First-principles data

LiScPtSi (F-43m)
functional: DFT-r2SCAN
V/N: 15 Å³/atom

Cu2Al3 (R-3m, no. 166)
functional: DFT-r2SCAN
V/N: 14 Å³/atom

Fr5Rb3H8 (R-3m)
functional: r2SCAN+rVV10
V/N: 30 Å³/atom

Li2OsBr6 (P-31m, no. 162)
functional: r2SCAN+rVV10
V/N: 25 Å³/atom

RbCeAgS3 (Cmcm)
functional: r2SCAN+rVV10
V/N: 26 Å³/atom

Sc4GeSe2S (P2/m, no. 10)
functional: DFT-r2SCAN
V/N: 20 Å³/atom

rubidium germanium trichloride (P2_1/m, no. 11)
functional: r2SCAN+rVV10
V/N: 30 Å³/atom
experiment: volume = 30.86 Å³/atom (diffraction)

CsTmMo2O8 (P-3m1, no. 164)
functional: DFT-r2SCAN
V/N: 21 Å³/atom

CaAu5Al (I-4m2, no. 119)
functional: DFT-r2SCAN
V/N: 19 Å³/atom

WFe2Ni2 (C2/m, no. 12)
functional: DFT-r2SCAN
V/N: 12 Å³/atom

YScBiTe (R3m)
functional: r2SCAN+rVV10
V/N: 28 Å³/atom

Na2CuMnF8 (C2/m, no. 12)
functional: r2SCAN+U
V/N: 13 Å³/atom

C14H20N2O4 (C2/c, no. 15)
functional: r2SCAN+rVV10
V/N: 8 Å³/atom

K3PuO4 (Cmmm)
functional: r2SCAN+U
V/N: 18 Å³/atom

Zr2TiNi3PdAs4 (Pm)
functional: DFT-r2SCAN
V/N: 16 Å³/atom

Fr2V3O8 (P4bm, no. 100)
functional: r2SCAN+U
V/N: 19 Å³/atom